Calculated properties

* ullmannite-type NiSbSe: r²SCAN calculated energy band gap 0.00 eV
* Ag3PS4 (Cm, monoclinic): DD-r2SCANH with spin-orbit coupling calculated energy band gap 2.49 eV; vs measured: Ag3PS4 (Pmn21): optical gap = 2.43 eV (at room temperature, by diffuse reflectance)
* beta-ZrNI: HSE06 calculated energy band gap 1.48 eV
* defect chalcopyrite CdIn2Te4 (I-4): HSE06 calculated energy band gap 1.52 eV; vs measured: band gap = 1.15 eV (indirect)
* Ag2HgAl2Se5 (C2): HSE06 calculated energy band gap 1.67 eV
* Na5Li4Ta3S12 (I-42m): r²SCAN calculated energy band gap 2.96 eV
* OsBa2H6 (Fm-3m, cubic): HSE06 calculated energy band gap 3.11 eV
* MnFe2Si (P4/mmm, tetragonal): r²SCAN calculated energy band gap 0.00 eV
* MgHgSe2 (P-4m2): DD-RSH-CAM with spin-orbit coupling calculated energy band gap 1.86 eV
* Pd2Hg (Immm): r2SCAN+rVV10 calculated energy band gap 0.00 eV
* YPO4 (I4_1/a, tetragonal): DD-r2SCANH with spin-orbit coupling calculated energy band gap 8.96 eV; vs measured: YPO4 (I41/amd): optical gap = 8.55 eV (powder, 7 K, exciton peak in VUV luminescence excitation spectrum)
* HfSb2Se5 (P-3m1, trigonal): HSE06 with spin-orbit coupling calculated energy band gap 0.39 eV
* W4PrNa5O16 (I4_1/a, tetragonal): r²SCAN (remark: 4f levels left out) calculated energy band gap 4.73 eV
* ZnPtGe (F-43m, cubic): PBE calculated energy band gap 0.00 eV
* AgBiO2 (R-3m): r²SCAN calculated energy band gap 1.15 eV
* Be4OsSi (P-6m2, hexagonal): r²SCAN calculated energy band gap 0.00 eV
* tetragonal YLiO2: DD-r2SCANH with spin-orbit coupling calculated energy band gap 7.32 eV
* Zn2NH2Br3 (Pc, monoclinic): DD-r2SCANH with spin-orbit coupling calculated energy band gap 5.84 eV
* LiLuO2 (I41/amd): HSE06 calculated energy band gap 5.75 eV
* Br2I2Cl2 (P-1, triclinic): HSE06+D3 calculated energy band gap 2.22 eV
* Zr3Rb4Se14 (C2/c, monoclinic): HSE06 calculated energy band gap 2.22 eV
* Zn2TiSnO6 (R3): HSE06 calculated energy band gap 4.46 eV
* RbTlTe3 (C2/c): HSE06 calculated energy band gap 1.22 eV
* Sb2Se3 (P6_3mc, hexagonal): HSE06 with spin-orbit coupling calculated energy band gap 0.92 eV; vs measured: Sb2Se3 (Pnma): band gap = 1.2 eV (300 K)
* RbBrO3 (R3m, rhombohedral): HSE06 calculated energy band gap 5.40 eV
* CsHfO5H5 (P-1, triclinic): HSE06 calculated energy band gap 6.43 eV
* Mo2TaC (I4/mmm, tetragonal): r²SCAN calculated energy band gap 0.00 eV
* rhombohedral CsGeCl3: HSE06 calculated energy band gap 2.81 eV
* BaSbO2Cl (Cmcm, orthorhombic): r2SCAN+rVV10 calculated energy band gap 3.34 eV
* Ca3Pt2AuAs3 (P-6m2): r2SCAN+rVV10 calculated energy band gap 0.00 eV
* LuKS2 (R-3m, rhombohedral): r2SCAN+rVV10 calculated energy band gap 2.62 eV; vs measured: optical gap = 4.03 eV (at room temperature, by photoluminescence excitation, on Eu-doped single-crystalline platelets)
* WO3 (Cmcm, orthorhombic): r2SCAN+rVV10 calculated energy band gap 1.86 eV; vs measured: WO3 (P21/c): band gap = 2.6 eV (n-type)